{"compound": "CaO6PbTe", "space_group": "P312", "method": "r²SCAN", "heat of formation [eV atom⁻¹]": -1.63}
{"compound": "BrClTl2", "space_group": "R-3m", "method": "a fit to the RPA's screening (on r²SCAN's bands)", "range-separation parameter of the model dielectric function [Å⁻¹]": 1.14}
{"compound": "Br5CsI2Mo2", "space_group": "I4_1/amd", "method": "r²SCAN+U+rVV10", "crystal density [g/cc]": 4.95}
{"compound": "As2Li9Sb", "space_group": "I4/mmm", "method": "r²SCAN", "clamped-ion permittivity ε∞ computed with the r2SCAN functional": 7.92}
{"compound": "Li2PtO2", "space_group": "Immm", "system": "no spin", "method": "r²SCAN", "crystal density [g/cc]": 7.66, "cohesive energy (E_coh) [eV atom⁻¹]": 4.37}
{"compound": "NaSbSe2", "space_group": "Pc", "method": "r²SCANh", "computed direct gap Eg^dir [eV]": 1.27, "crystal density [g/cc]": 4.44, "lab value": "NaSbSe2 (Fm-3m): band gap = 1.3 eV (298 K, approximate); NaSbSe2 (β, NaCl type, high-temperature modification, Fm-3m): density = 4.73 g/cm³ (X-ray density)"}
{"compound": "PtTiO4", "space_group": "Imma", "method": "r²SCAN", "volume per atom [Å³ per atom]": 12.8}
{"compound": "AgF6KNi2", "space_group": "Pmc2_1", "method": "r²SCAN+U", "computed direct gap Eg^dir [eV]": 3.56}
{"compound": "C2KNaPt", "space_group": "P6_3mc", "method": "r²SCAN", "heat of formation [eV atom⁻¹]": -0.08}
{"compound": "Bi3CuSm3Y2", "space_group": "P6_3/mcm", "method": "r²SCAN", "crystal density [g/cc]": 8.76, "signed distance to the hull of all other phases (positive above) [meV atom⁻¹]": 56, "N(EF) [per eV per atom]": 0.74}
{"compound": "Cd3GaSb3", "space_group": "Pnma", "method": "r²SCAN+rVV10", "volume per atom [Å³ per atom]": 30.1}
{"compound": "Ga2Ni6Si", "space_group": "P-62m", "method": "GGA-PBE", "volume per atom [Å³ per atom]": 11.7}
{"compound": "BaO3Th", "space_group": "Pnma", "method": "GGA-PBE", "magnetization M [Bohr magnetons per atom]": 0.00}
{"compound": "Br5PtRb2", "space_group": "P4/mmm", "method": "r²SCAN+rVV10", "volume per atom [Å³ per atom]": 34.5}
{"compound": "Rb4F7", "space_group": "I23", "method": "r²SCAN", "largest atom-resolved magnetic moment [Bohr magnetons]": 0.49, "spontaneous magnetization [T]": 0.16, "magnetic energy difference ΔE = E_other − EFM (lowest-energy other order) [meV per magnetic atom]": 3}
{"compound": "BiCl6Cs3", "space_group": "P2_1/c", "method": "r²SCAN+rVV10", "volume per atom [Å³ per atom]": 37.9, "lab value": "BiCl6Cs3 (C2/c): volume = 36.04 Å³/atom (diffraction)"}
{"compound": "La3Mg2NbO9", "space_group": "P-3m1", "method": "r²SCAN", "heat of formation [eV atom⁻¹]": -3.33}
{"compound": "I2OTa", "space_group": "C2/m", "method": "DD-r²SCANH with spin-orbit coupling", "energy by which the lowest direct gap exceeds the band gap with the DD-r2SCANH functional [eV]": 0.15}
{"compound": "Cl6PdZn", "space_group": "R3", "method": "r²SCAN+rVV10", "computed Eg [eV]": 1.66}
{"compound": "BMn3P2Ti3", "space_group": "P-62m", "method": "r²SCAN", "heat of formation [eV atom⁻¹]": -0.89}
{"compound": "dhcp Co", "method": "GGA-PBE", "crystal density [g/cc]": 8.99, "signed distance to the hull of all other phases (positive above) [meV atom⁻¹]": 5, "cohesive energy (E_coh) [eV atom⁻¹]": 5.02, "N(EF) [per eV per atom]": 0.88, "lab value": "Co (hcp, P63/mmc): cohesive energy = 102 kcal/mol (heat of sublimation); Co (α, hcp, P63/mmc): density = 8.9 g/cm³ (293 K)"}
{"compound": "AgClSrTe", "space_group": "P4/nmm", "method": "HSE", "computed direct gap Eg^dir [eV]": 2.38}
{"compound": "H6RuZn2", "space_group": "Fm-3m", "method": "r²SCAN", "q_Bader(H) [e]": -0.32}
{"compound": "SrHfO3", "space_group": "R-3c", "method": "HSE", "computed Eg [eV]": 5.77, "lab value": "SrHfO3 (cubic perovskite, Pm-3m): band gap = 6.1 eV"}
{"compound": "Ag2Mn3O8", "space_group": "C2/m", "method": "r²SCAN+U", "volume per atom [Å³ per atom]": 11.3}
{"compound": "NiO3V", "space_group": "P-1", "method": "r²SCAN+rVV10", "largest atom-resolved magnetic moment [Bohr magnetons]": 1.54, "spontaneous magnetization [T]": 0.00, "magnetic energy difference ΔE = E_other − EFM (lowest-energy other order) [meV per magnetic atom]": -54}
{"compound": "AuMnZn2", "space_group": "Fm-3m", "method": "r²SCAN", "magnetization M [Bohr magnetons per atom]": 1.02}
{"compound": "Th2Zn17-type Co17Y2", "system": "transition: Curie", "method": "PBE force theorem, mean field", "Curie temperature TC in the mean-field approximation (force theorem) [K]": 1509}
{"compound": "Te3Y2", "space_group": "R-3m", "system": "ISPIN = 1", "method": "r²SCAN+rVV10", "crystal density [g/cc]": 5.39, "cohesive energy (E_coh) [eV atom⁻¹]": 4.85}
{"compound": "BeFeMnTa", "space_group": "F-43m", "method": "r²SCAN", "largest atom-resolved magnetic moment [Bohr magnetons]": 3.19, "spontaneous magnetization [T]": 0.88, "magnitude of the spin polarisation P at the Fermi energy [%]": 13, "magnetic energy difference ΔE = E_other − EFM (lowest-energy other order) [meV per magnetic atom]": 57.5}
{"compound": "CuF4K", "space_group": "P4/mbm", "method": "r²SCAN+rVV10", "computed direct gap Eg^dir [eV]": 1.34}
{"compound": "RbOsO3", "space_group": "P-6m2", "method": "r²SCAN", "computed Eg [eV]": 1.09}